First-principles data

DFT (r2SCAN) gives a neutral K antisite on the Ag site in Rb2KAg3Sb2 [R-3m, no. 166] (32-atom supercell, elemental reference states) a formation energy of 0.45 eV.
WC gives a Mo8Ru(110) slab [I4/mmm, no. 139] (19.8 Å thick) an electron work function of 4.54 eV.
optPBE-vdW predicts that the (10-11) surface of D019 Fe3Ge [P63/mmc] (15.1 Å film) has a calculated energy gap of 0.00 eV.
DFT (PBEsol) predicts that In2GaSb3 [C2/m] has a unit-cell parameter a of 6.201 Å, a lattice parameter b of 5.906 Å, a lattice parameter c of 16.85 Å, a calculated density of 7.154 g cm⁻³, a ⟨d_NN⟩ of 2.925 Å and a β angle of the conventional unit cell of 90.83 deg.
hybrid DFT (HSE06) gives a neutral Cu antisite on the Si site (site 1 of 2) in Cu2Si [P-62m, no. 189] (27-atom supercell) a DOS within ~0.4 eV of E_F of 0.207 states/eV per atom.
v2-sregTM predicts that Zr at the Cr position (12-fold site) in Cr23C6 [Fm-3m, no. 225] (1 of 23 replaced) has a DOS within ~0.4 eV of E_F of 0.858 states/eV per atom.
DFT (r2SCAN) predicts that a NiPS(100) slab [Pca21, no. 29] (10.9 Å thick) has a DOS within ~0.2 eV of E_F of 0.436 states/eV per atom.
DFT (PBEsol) gives Zr2IrPtSi2 [Pmn21, no. 31] a DOS within ~0.4 eV of E_F of 0.485 states/eV per atom, a Hill-averaged shear modulus G_H of 116.3 GPa, a modulus of elasticity (Hill average) of 294.5 GPa, a Poisson's ratio (Voigt–Reuss–Hill average) of 0.266, an isotropic aggregate V_P of 5.787 km/s and a speed of sound (shear waves, polycrystal) of 3.267 km/s.
DFT (PBEsol) gives Ir3Ni4 [I4/mmm, no. 139] a DOS within ~0.4 eV of E_F of 1.534 states/eV per atom.
DFT (r2SCAN) gives Sn at the In position (site 2 of 4) in In7AsSb6 [I-4m2, no. 119] (1 of 14 replaced) a substitution energy of 1.04 eV.
r2SCAN+SOC predicts that a LaIrSn(10-10) slab [P-62m, no. 189] (12.9 Å thick) has an electron work function of 2.77 eV.
HSE12s predicts that the (010) surface of Pd3CuGa2 [Ibam] (19.7 Å film) has a calculated energy gap of 0.00 eV.
OFR2 predicts that a neutral Se antisite on the S site in TaPtSSe3 [P3m1, no. 156] (24-atom supercell) has a DOS within ~0.4 eV of E_F of 0.354 states/eV per atom.
hybrid DFT (HSE06) predicts that the neutral N self-interstitial in Sc8CN3S3 [R-3m, no. 166] (30-atom supercell) has a DOS within ~0.4 eV of E_F of 0.230 states/eV per atom.
hybrid DFT (HSE06) predicts that SnBiSbTe4 [P2/m, no. 10] (remark: doubtful: it includes the strain energy of another functional's geometry) has a ΔH_f of -0.21 eV atom⁻¹.
BEEF-vdW predicts that a neutral Pd vacancy (site 3 of 5) in VPd14Ga [P4/mmm] (32-atom cell) has a DOS within ~0.4 eV of E_F of 1.180 states/eV per atom, a spin polarization near the Fermi level of 13.87 %, a total magnetic moment per cell of 1.779 μB and a maximum local spin moment of 1.072 μB.
PET-OMat-S (machine-learned potential) predicts that a neutral Pd vacancy defect (site 3 of 5) in MgSc3Pd12 [P4/mmm, no. 123] (32-atom supercell, elemental reference states) has a formation energy of 1.59 eV.
DFT (PBEsol) gives a NbNi2Al(110) slab [P4/mmm, no. 123] (5.9 Å thick) an electron work function of 4.44 eV.
Experiment gives MnAlGe (P4/nmm) an ordered moment of 1.4 μB (powder, for Mn, neutron diffraction). optPBE-vdW gives C38-type manganese aluminum germanide a DOS within ~0.4 eV of E_F of 0.543 states/eV per atom, a spin polarization near the Fermi level of -41.02 % and a maximum local spin moment of 1.740 μB.
DFT (r2SCAN) gives Ga at the Zn position in ordered Mg0.375Cd0.375Zn0.25O [C2/m, no. 12] (1 of 4 replaced) a unit-cell parameter a of 20.50 Å, a lattice parameter b of 3.097 Å, a lattice parameter c of 5.547 Å, a mean dopant–neighbour distance over the 6 closest atoms of 2.071 Å and a ΔV_atom/V_atom of 1.137 %.
DFT (r2SCAN) predicts that Ge at the Al position (site 1 of 3) in TiAl5 [C2/m, no. 12] (1 of 30 replaced) has a unit-cell parameter a of 4.992 Å, a lattice parameter b of 8.537 Å, a lattice parameter c of 4.832 Å, a mean dopant–neighbour distance over the 12 closest atoms of 2.839 Å and a ΔV_atom/V_atom of 0.037 %.
BLYP gives a CaCu4P2(001) slab [P42/mnm, no. 136] (7.5 Å thick) (remark: doubtful: it includes the strain energy of another functional's geometry) a surface formation energy of 0.81 J/m².
DFT (PBEsol) gives a RuAl12(001) slab [Im-3, no. 204] (7.5 Å thick) an electron work function of 3.95 eV.
MACE-MPA-0 (machine-learned potential) gives a Co2Cu5(11-20) slab [R-3m, no. 166] (6.2 Å thick) a surface formation energy of 1.78 J/m².